[hybrid DFT (HSE06)] Sc4GeTe4 [C2/m]: calculated band-gap energy = 0.0 eV
[rVV10] ordered W0.75Mo0.25STe [Cm], sheet, 1L nanosheet: calculated band-gap energy = 1.2 eV
[hybrid DFT (HSE06)] Ti4Co3Ni [Amm2]: calculated band-gap energy = 0.0 eV
[hybrid DFT (HSE06)] HfTa4C5(001) surface [I4/m], 4.5 Å slab: calculated band-gap energy = 0.0 eV
[r2SCAN+SOC] Tl2TcFCl5 [I4mm]: calculated band-gap energy = 0.0 eV
[DFT (r2SCAN)] MgNi2Sb [Fm-3m], (110) surface, 10.8 Å film: calculated band-gap energy = 0.0 eV
[DFT (LDA)] TiCu9 [C2/m]: calculated band-gap energy = 0.0 eV
[DFT (r2SCAN)] Fe2CoNi3 [P-3m1], (11-20) surface, 3.7 Å film: calculated band-gap energy = 0.0 eV
[hybrid DFT (HSE06)] NaCd4As3(11-20) surface [R-3m], 8.9 Å slab: calculated band-gap energy = 0.6 eV
[hybrid DFT (HSE06)] Sr2Ca2Mg [I4/mmm], (110) surface, 8.8 Å film: calculated band-gap energy = 0.0 eV
[hybrid DFT (HSE06)] BaZnSi [P6_3/mmc]: calculated band-gap energy = 0.0 eV
[DFT (r2SCAN)] YbGdCu4 [I-4m2] (remark: 4f levels left out): calculated band-gap energy = 0.0 eV
[rVV10] SnGeSe3 [P2_1/c], sheet, 1L nanosheet: calculated band-gap energy = 1.2 eV
[DFT-PBEsol] NpAs2 [P4/nmm]: calculated band-gap energy = 0.0 eV
[hybrid DFT (HSE06)] FeZn2(001) surface [I4_1/amd], 21.8 Å slab: calculated band-gap energy = 0.0 eV
[DFT-PBEsol] Zr2Ni3CuGa2 [P3m1]: calculated band-gap energy = 0.0 eV
[rev-vdW-DF2] ordered In0.5Ga0.5Se [P3m1], sheet, 3 layers thick: calculated band-gap energy = 0.7 eV
[DFT-PBEsol] GaBiTe2 [R-3m], (10-10) surface, 7.6 Å film: calculated band-gap energy = 0.5 eV
[vdW-DF3-opt1] SrAu3 [R-3m]: calculated band-gap energy = 0.0 eV
[hybrid DFT (HSE06)] CaO(10-11) surface [P6_3/mmc], 8.3 Å slab: calculated band-gap energy = 3.5 eV; vs measured: bulk CaO (Fm-3m): optical gap = 6.9 eV (at an unstated temperature)
[hybrid DFT (HSE06)] YWN2 [Pnma]: calculated band-gap energy = 0.0 eV
[hybrid DFT (HSE06)] Ga2GeO5 [Pnnm]: calculated band-gap energy = 4.4 eV
[WC] Rh2In3, (0001) film, approximately 11 Å thick: calculated band-gap energy = 0.0 eV
[BLYP] LaPdAuGe2, (100) film, film thickness ~9 Å, plane indexed on the ordered lattice, Cu replacing the outermost Au atoms: calculated band-gap energy = 0.0 eV